Simulation summary

crystal & space group & case & functional & remark & result & experiment \\
\hline
RhCo & R$\bar{3}$m & (11$\bar{2}$0) slab, 5.3 Å thick film & PBE & - & electronic density of states near the Fermi level (within about 0.2 eV) 1.308 states/eV per atom; spin polarization near the Fermi level -41.37 %; largest atomic spin magnetic moment 2.030 Bohr magnetons & - \\
SrSi2 & P4332 & (001) surface, 8.2 Å film & SCAN & - & WF 3.59 eV & - \\
LiAuI$_4$ & P2$_1$/c & - & PBEsol+D3 & - & hole effective mass (harmonic mean over directions) 1.188 m_e & - \\
TiCrP & P$\bar{6}$2m & (10$\bar{1}$0) slab, 22.2 Å thick film & r2SCAN & doubtful & WF 3.96 eV & - \\
rock-salt AgBr & Fm-3m & neutral Br interstitial, 32-atom cell, Ag-rich & PBE & - & energy of formation 1.84 eV & - \\
TiO2(B) & C2/m & - & HSE06 & - & theoretical minimum direct band gap 4.420 eV & TiO2 (anatase, I41/amd): smallest direct gap 3.98 eV (experiment quoted from earlier work) \\
Zr$_2$GeSiO$_8$ & I$\bar{4}$ & Ta dopant on a Zr site (Ta$_{Zr}$) (site 2 of 2), substituted fraction x = 1/4 & PBE & - & energy of substitution 3.45 eV & - \\
Hf$_2$TiC$_3$ & Immm & (001) slab, 14.3 Å thick film & PET-OMat-S (machine-learned potential) & - & surface energy σ 3.14 J/m2 & - \\
WTaSe3Te & P3m1 & neutral Te vacancy, 24-atom cell, from the pure elements & PBE+D3(BJ) & - & energy of formation 1.91 eV & - \\
magnesium molybdate (MgMoO$_4$) & Cmcm & - & PBE & doubtful: it includes the strain energy of another functional's geometry & enthalpy of formation -2.24 eV/atom & MgMoO4 (C2/m): formation enthalpy -1400 kJ/mol (298 K, Kubaschewski's thermochemical tables) \\
magnesium metastannate (MgSnO$_3$) & R32 & - & PBE & - & ρ$_{calc}$ 5.437 g/cm^3; average nearest-neighbor distance 2.065 Å; lattice parameter a 5.306 Å; c 14.36 Å; avg. distance from Sn to its 6 NNs 2.112 Å & - \\
GeCrTe3 & - & neutral Te-on-Cr antisite in a sheet, 30-atom cell, from the pure elements & LDA & doubtful: it includes the strain energy of another functional's geometry & energy of formation 0.78 eV & - \\